Computed values

## Ga2InAu2 (P6_3/mmc), neutral gold on the indium site (Au_{In}), supercell size: 30 atoms, reference: pure elements
GGA-PBE results
formation energy E_f: 0.6 eV

## zincblende ZnS (F-43m)
PET-OMAD-S+D3(BJ) (machine-learned potential) results
compression modulus: 81 GPa
observed: bulk modulus = 76.6 GPa (β)

## YLa3O6 (P3m1)
r2SCANh results
theoretical Eg: 5.2 eV

## Ge10SiCP12, freestanding sheet
GGA-PBEsol results
E_mix (reference: Ge5SiP6 and Ge5CP6 sheets of the same type): -7.080 meV/atom

## zincblende BiGa, mercury-on-gallium substitution (Hg_{Ga}), sublattice concentration 1/16
GGA-PBEsol results
N(E) within ~0.4 eV of EF: 0.175 states/eV per atom

## α-GeSe, freestanding sheet, 4L
HSE06@PBE results
theoretical Eg: 1.3 eV
observed: GeSe (Pnma): band gap = 1.26 eV (nanostructure, 4 layers, diffuse reflectance)

## ordered Ta0.5Nb0.5C (P3m1), titanium-on-tantalum substitution (Ti_{Ta}) (site 1 of 3), sublattice concentration 1/12
GGA-PBEsol results
energy of substitution: -0.8 eV

## Li2MnCoAs2 (P-4m2), Ga substituting for Li, 1 in 8
GGA-PBE results
remark: doubtful
N(E) within ~0.4 eV of EF: 0.595 states/eV per atom
spin polarization P close to the Fermi level: -4.87 %
total spin moment per cell: 6.275 Bohr magnetons
largest atomic spin magnetic moment: 2.345 Bohr magnetons